DFT results

hexagonal Co4H [P63/mmc] by DFT (r2SCAN) -> formation energy 0.1 eV per atom
monoclinic Li3O3Sc [Cm] by DFT (r2SCAN) -> calculated least direct gap 5.06 eV
rhombohedral Al4C9Nb4Zr2 [R-3m] by DFT (r2SCAN) -> density 5.80 g/cm³, energy above competing phases 40 meV/atom, cohesive energy 6.85 eV/atom, states at Fermi level 0.26 per eV per atom
orthorhombic GeNiZn [Pnma] by DFT (r2SCAN) -> volume 14 Å³ per atom
Ir3PdP [I4/mmm] by DFT (r2SCAN) -> volume 15 Å³ per atom
SrCa2P2 [P63/mmc] by HSEsol -> calculated band gap 2.0 eV
monoclinic Cu5LaS4 [P2/m] by DFT-PBE -> formation energy -0.7 eV per atom
Sc2MnCo5B2 [P4/mbm] by DFT (r2SCAN) (remark: the magnetic order is undecided) -> largest atomic moment 3.40 μB, magnetisation 0.00 T, size of the spin polarisation at Fermi level 0.0 %, lead of parallel spins over the best other order -5 meV per magnetic atom
triclinic B3Ga2O20P5 [P1] by G0W0 with the Bethe-Salpeter equation (from r2SCAN) -> calculated optical gap by G0W0 and the Bethe-Salpeter equation 8.24 eV, energy of the lowest direct exciton by G0W0 and the Bethe-Salpeter equation 8.31 eV, calculated binding energy of the exciton that the optical gap counts 1.25 eV
orthorhombic Cr2CsNS2 [Pmm2] by DFT-PBE -> calculated least direct gap 0.38 eV
rhombohedral CoMn2MoO6 [R3] by r2SCAN+U -> density 5.40 g/cm³
orthorhombic CrMn4S5 [Cmc21] by DFT (r2SCAN) -> formation energy -1.0 eV per atom
monoclinic Fe2O7Sr4 [C2/m] by DFT (r2SCAN) -> magnetic moment 0.0 μB per atom
CdZnCl4 [Imma] by r2SCAN+rVV10 -> formation energy -1.4 eV per atom
rhombohedral CuOSeY [R-3m] by a Pourbaix diagram (r2SCAN+rVV10, with tabulated energies of ions and oxides) -> largest share of its atoms other than O and H that dissolve or leave as gas at pH 7 from −0.7 to 0.7 V 67 %, volume of the solids with oxygen that it turns into where it is least stable at pH 7 from −0.7 to 0.7 V, over its own 0.3, largest driving force to decompose in water at pH 7 from −0.7 to 0.7 V 0.40 eV per atom
V2FeC2 [Cmcm] by DFT (r2SCAN) -> density 6.48 g/cm³, cohesive energy 6.13 eV/atom, states at Fermi level 0.438 per eV per atom